r2SCAN, Reuss's bound at 300 K predicts that alpha-Al2O3 (R-3c) has a B_R (300 K, r2SCAN) of 246.8 GPa. Experiment gives it a bulk modulus of 250 GPa (ceramic, 293 K, 99.8% Al2O3, 0.2% MgO, 96% dense). r2SCAN, Reuss's bound at 300 K predicts that the gadolinium bismuth scandium oxide GdBiSc2O6 (#31) has a B_R (300 K, r2SCAN) of 155.7 GPa. r2SCAN, Reuss's bound at 300 K predicts that Mg5B6O14 (P-1) has a B_R (300 K, r2SCAN) of 95.7 GPa. r2SCAN, Reuss's bound at 300 K predicts that the V-Ru-Rh-Zn compound VRuRhZn (#129) has a B_R (300 K, r2SCAN) of 233 GPa. r2SCAN+D4, Reuss's bound at 300 K predicts that Ag3SO4 (#225) has a B_R (300 K, r2SCAN) of 71 GPa. r2SCAN, Reuss's bound at 300 K gives behierite (TaBO4) a B_R (300 K, r2SCAN) of 284 GPa. r2SCAN, Reuss's bound at 300 K gives Te4O11F2 (#5) a B_R (300 K, r2SCAN) of 105.6 GPa. r2SCAN+rVV10, Reuss's bound at 300 K gives the lanthanum gadolinium lead carbide La4Gd2Pb2C (#139) a B_R (300 K, r2SCAN) of 47 GPa. r2SCAN, Reuss's bound at 300 K predicts that alpha-PbF2 (#62) has a B_R (300 K, r2SCAN) of 45 GPa. Experimentally, PbF2 (Pnma) has a bulk modulus of 72 GPa (cotunnite (alpha), powder, 300 K, x-ray diffraction in diamond anvil cell). r2SCAN, Reuss's bound at 300 K gives the zirconium titanium boride ZrTiB4 (#191) a B_R (300 K, r2SCAN) of 239.5 GPa. r2SCAN, Reuss's bound at 300 K predicts that elpasolite K2LiAlF6 has a B_R (300 K, r2SCAN) of 49 GPa. r2SCAN, Reuss's bound at 300 K predicts that LiBO2 (Pna21) has a B_R (300 K, r2SCAN) of 159 GPa. r2SCAN, Reuss's bound at 300 K gives Ru4Pt4Sb (Cmmm) a B_R (300 K, r2SCAN) of 221.7 GPa. r2SCAN, Reuss's bound at 300 K predicts that the sodium barium tantalum oxide NaBaTa2O6 (#123) has a B_R (300 K, r2SCAN) of 195.3 GPa. r2SCAN+rVV10, Reuss's bound at 300 K gives Sr4Zn2Sn3N8 (P-3m1) a B_R (300 K, r2SCAN) of 134 GPa. r2SCAN+rVV10, Reuss's bound at 300 K predicts that the copper magnesium scandium sulfide CuMgScS3 (#160) has a B_R (300 K, r2SCAN) of 81 GPa. r2SCAN, Reuss's bound at 300 K gives the Dy-Ir-Sn compound Dy4Ir7Sn6 (#229) a B_R (300 K, r2SCAN) of 147.6 GPa. r2SCAN+rVV10, Reuss's bound at 300 K predicts that ZrOTe (#129) has a B_R (300 K, r2SCAN) of 34 GPa. r2SCAN, Reuss's bound at 300 K gives BeGeN2 (#33) a B_R (300 K, r2SCAN) of 200.6 GPa. r2SCAN, Reuss's bound at 300 K predicts that BaIrSbF (#123) has a B_R (300 K, r2SCAN) of 65 GPa.